PET-OMat-S (machine-learned potential) run on hcp Fe (No. 194), (11-20)-plane biaxial strain: +1.5%, cell clamped out of plane (remark: without LO-TO splitting) finished: top optical phonon = 239 cm-1
r²SCAN run on Ti2TaW5 (No. 12), (001) in-plane biaxial strain of +4.5% (remark: without LO-TO splitting) finished: top optical phonon = 295 cm-1
r²SCAN run on HfCuGe (P63/mmc) (remark: without LO-TO splitting) finished: top optical phonon = 280 cm-1
PBEsol run on Zr2V2CN (P2/m) (remark: without LO-TO splitting) finished: top optical phonon = 664 cm-1
HSE06 run on Nb4AsP3 (Pmm2) (remark: without LO-TO splitting) finished: top optical phonon = 394 cm-1
PET-OMAD-S (machine-learned potential) run on Ag2CdSiS2Se2 (No. 42) (remark: without LO-TO splitting) finished: top optical phonon = 460 cm-1
r²SCAN+D3(BJ) run on HfSe2Br2 (C2/m) (remark: without LO-TO splitting) finished: top optical phonon = 317 cm-1
PET-MAD-S 1.6+D3(BJ) (machine-learned potential) run on Sn3S4Se2 (No. 12) (remark: without LO-TO splitting) finished: top optical phonon = 331 cm-1
PET-OMat-S (machine-learned potential) run on Al2PAs (No. 156), in the Ga2PAs lattice (remark: without LO-TO splitting) finished: top optical phonon = 447 cm-1
HSE06 run on In2Sc3N5 (No. 12) (remark: without LO-TO splitting) finished: top optical phonon = 609 cm-1
PBEsol run on Sn2PbSi5 (P-42m), -0.75% uniaxial strain along [001] (remark: without LO-TO splitting) finished: top optical phonon = 422 cm-1
r²SCAN run on PtNi2Ge4 (No. 166) (remark: without LO-TO splitting) finished: top optical phonon = 260 cm-1
HSE06 run on LiMgLaPd2 (No. 119), uniaxial ε_[100] = +1.6%, ε⊥ = 0 (remark: without LO-TO splitting) finished: top optical phonon = 362 cm-1
PBEsol run on B5N4P (I-4) (remark: without LO-TO splitting) finished: top optical phonon = 1053 cm-1
PET-OMat-S (machine-learned potential) run on zinc-blende BeS (No. 216), (001)-plane biaxial strain: +3%, cell clamped out of plane (remark: without LO-TO splitting) finished: top optical phonon = 514 cm-1
PBEsol run on Ga4AlN3Sb2 (R3m) (remark: without LO-TO splitting) finished: top optical phonon = 728 cm-1
HSEsol run on L12 Mn3Ge, (001) in-plane biaxial strain of -2% (remark: doubtful; without LO-TO splitting) finished: top optical phonon = 240 cm-1
PBEsol run on stannite Cu2CdGeSe4, under uniaxial strain of +1.6% in the [100] direction (remark: without LO-TO splitting) finished: top optical phonon = 259 cm-1; vs observed: unstrained Cu2CdGeSe4 (Pmn21): highest zone-centre phonon 277 cm⁻¹ (powder, 295 K, micro-Raman)
PBEsol run on BaCaHgSb2 (No. 36) (remark: without LO-TO splitting) finished: top optical phonon = 214 cm-1
PBEsol run on PtAuIn (No. 74) (remark: without LO-TO splitting) finished: top optical phonon = 203 cm-1
PBEsol run on YPdAg4 (No. 160) (remark: without LO-TO splitting) finished: top optical phonon = 281 cm-1
PBEsol run on TaMo5Ir2 (No. 115) (remark: without LO-TO splitting) finished: top optical phonon = 302 cm-1
LDA run on VPb2I6 (C2/m) (remark: without LO-TO splitting) finished: top optical phonon = 207 cm-1
PBEsol run on Ta2VNi (No. 123) (remark: without LO-TO splitting) finished: top optical phonon = 271 cm-1